First-principles data

With HSE06, we obtain for BaCu<sub>2</sub>Se<sub>4</sub>Sn (space group Ama2) a calculated bandgap of 1.6 eV. In experiments on it, the band gap is 1.72 eV (powder). With r2SCAN, we obtain for GaHoPd (space group Pnma) (remark: 4f levels left out) a calculated bandgap of 0.0 eV. Calculations on As<sub>2</sub>STe<sub>2</sub> (space group R-3m) with HSE06 yield a calculated bandgap of 1.0 eV. Calculations on F<sub>4</sub>MnTl (space group C2/c) with r²SCAN+U yield a calculated bandgap of 2.0 eV.